DFT results

With r2SCAN, we obtain for rhombohedral La2BePdO6 [R-3, rhombohedral] a volume of 11.2 Å³ per atom.

Calculations on orthorhombic Sc3AsSe2Cl2 [Immm, orthorhombic] with HSE06+D3 yield a volume of 22.7 Å³ per atom.

With G0W0@r²SCAN, we obtain for orthorhombic LiBiTe2 [Fdd2, orthorhombic] (start: r²SCAN) a least direct gap by G0W0 from r2SCAN of 1.13 eV and an excess of the least direct gap over the band gap by G0W0 from r2SCAN of 0.15 eV.

Calculations on BaPbAlTaO6 [F-43m] with HSE06 yield a calculated least direct gap of 5.15 eV and a calculated band gap with spin-orbit coupling of 4.27 eV.

Calculations on hexagonal magnesium polonide [P63mc, hexagonal] with HSE06 yield a calculated least direct gap of 1.83 eV, a density of 5.25 g/cm³ and an energy above competing phases of -378 meV/atom. When MgPo (NiAs type, P63/mmc) is measured, the density is 6.7 g/cm³ (calculated from lattice parameters).

Calculations on rhombohedral NaSr4Nb3O12 [R-3, rhombohedral] with HSE06 yield a calculated band gap of 4.37 eV.

Calculations on orthorhombic CaSiH [Cmcm, orthorhombic] with isotropic Eliashberg theory in r²SCAN yield a superconducting temperature by isotropic Eliashberg theory of 2.3 K.

With a learned potential, harmonic, on a structure that the potential relaxed and DFT didn't, we obtain for orthorhombic Cs3BiO4 [Pmn21, orthorhombic] a lowest optical phonon at Γ (negative if imaginary) by a learned potential of -18 cm⁻¹, a highest phonon at Γ without the LO shift by a learned potential of 646 cm⁻¹, a lowest phonon among the waves that double the cell (negative if imaginary) by a learned potential of -27 cm⁻¹, a most imaginary phonon (negative, or 0 if there is none) by a learned potential of -27 cm⁻¹ and a top of the phonon spectrum by a learned potential of 657 cm⁻¹.

Calculations on cubic zinc polonide [F-43m, cubic] with r²SCAN+rVV10 yield a density of 7.33 g/cm³, an energy above competing phases of -260 meV/atom and a cohesive energy of 2.34 eV/atom. In experiments on it, the density is 7.2 g/cm³ (sphalerite).

With r²SCAN+rVV10, we obtain for trigonal NaBaCu2As2 [P-3m1, trigonal] a density of 5.50 g/cm³, an energy above competing phases of 44 meV/atom, a cohesive energy of 3.55 eV/atom and a states at Fermi level of 0.29 per eV per atom.

Calculations on trigonal NaPrCl4 [P3, trigonal] with r²SCAN+rVV10 yield a formation energy of -2.56 eV per atom.

With r²SCAN+rVV10, we obtain for rhombohedral YBrF2 [R-3m, rhombohedral] a formation energy of -3.74 eV per atom.

Calculations on rhombohedral ZnBeTe2 [R3m, rhombohedral] with r²SCAN+rVV10 yield a net magnetic moment of 0.00 μB per atom.

With HSE06, we obtain for α-niobium(IV) oxide a calculated band gap of 1.51 eV. In experiments on NbO2 (I41/a), the band gap is 0.88 eV.

With PBEsol, we obtain for rhombohedral sodium metatantalate [R3c, rhombohedral] a formation energy of -2.70 eV per atom. In experiments on NaTaO3 (orthorhombic perovskite, Pnma), the formation enthalpy is -1378 kJ/mol (powder, 298 K, oxide melt solution calorimetry with thermochemical cycle).

Calculations on trigonal BeSb2 [P-3m1, trigonal] with PBEsol with the coupling to phonons yield a Sommerfeld coefficient γ of 1.74 mJ/(mol K²).

Calculations on Li2B2S5 [Cmcm] with r2SCAN yield a density of 1.82 g/cm³, an energy above competing phases of 7 meV/atom and a cohesive energy of 4.19 eV/atom.

Calculations on monoclinic Cs4W3Mo3O20 [C2, monoclinic] with r2SCAN yield a static dielectric constant of 7.1.

With r²SCAN+rVV10, we obtain for KSeCN [R3m] a net magnetic moment of 0.00 μB per atom.

With r²SCAN+rVV10, we obtain for hexagonal Ba2CaBr6 [P-62m, hexagonal] a static dielectric constant of 10.3.

Calculations on lithium niobate-type magnesium metagermanate with r2SCAN yield a formation energy of -2.27 eV per atom. As measured, MgGeO3 (phase not stated) has a formation enthalpy of -1208.3 kJ/mol (298 K).

With r²SCAN+rVV10, from the optical spectrum, we obtain for orthorhombic Ca2Pt2Cd [Immm, orthorhombic] a plasma energy of the free electrons of 5.08 eV.

Calculations on cubic Ag4I3Cl [Pm-3m, cubic] with r²SCAN+rVV10 yield a mean electron effective mass of 0.31 electron masses.

With r²SCAN, averaged at 300 K, we obtain for triclinic CaGa2SiO6 [P-1, triclinic] a mean hole mass of 4.10 mₑ.